Computed values

At the revPBE+D3(BJ) level, α-cristobalite SiO2 (P41212) (+3.6% biaxial strain in the (001) plane) shows a strain energy of 7.475 meV per atom and a half-trace of the in-plane stress tensor (compression negative) of 2.374 GPa.
At the GGA-PBE level, Al1 B3 N4 (P3m1) (-1% (11-20) biaxial strain) shows a calculated energy gap of 3.55 eV.
At the GGA-PBEsol level, N6 Nb4 Ti1 Zr1 (C2) (+0.8% (001) biaxial strain) shows a volume of 10.6 Å^3/atom.
At the PBE0@PBE level, 3R-MoS2 (R3m) (+0.75% biaxial strain in the (0001) plane) shows a calculated energy gap of 1.87 eV.
At the HSE06@PBE level, F6 Pt1 Zn1 (R-3) (uniaxially strained by -1% along [11-20]) shows a calculated lowest direct bandgap of 4.341 eV.
Experimentally, CaSi2 (P-3m1) has a volume of 22.25 Å³/atom (diffraction). According to PET-MAD-S 1.6 (machine-learned potential), CaSi2 (I41/amd) has a volume of 20.5 Å^3/atom.
At the LAK level, ordered CGe₀.₅Si₂.₅ (Cm) (remark: doubtful: it includes the strain energy of another functional's geometry) shows an enthalpy of formation of 0.52 eV atom⁻¹.
At the GGA-PBE level, Ge1 Hf2 Si3 Ti2 (Pm) shows a DOS within ~0.2 eV of EF of 0.283 states/eV per atom.
At the GGA-PBE level, Al2 Rh1 Ru1 (Fm-3m) shows a C44 of 116.0 GPa, a Poisson's ratio (Voigt–Reuss–Hill average) of 0.256, a longitudinal sound velocity vl (polycrystalline) of 6.724 km s⁻¹, a vt (polycrystal) of 3.850 km s⁻¹ and an elastic Debye temperature θD of 535.2 K.
According to PBE+D3(BJ), Al1 As4 B3 (Imm2) has an enthalpy of formation of 0.56 eV atom⁻¹.
At the PBE+rVV10L level, C3 N1 Zr4 (R-3m) shows a calculated energy gap of 0.00 eV.
According to rSCAN, Ca1 Pb1 Pd2 Zr1 (Cmmm) (1 GPa) has a DOS within ~0.2 eV of EF of 0.477 states/eV per atom.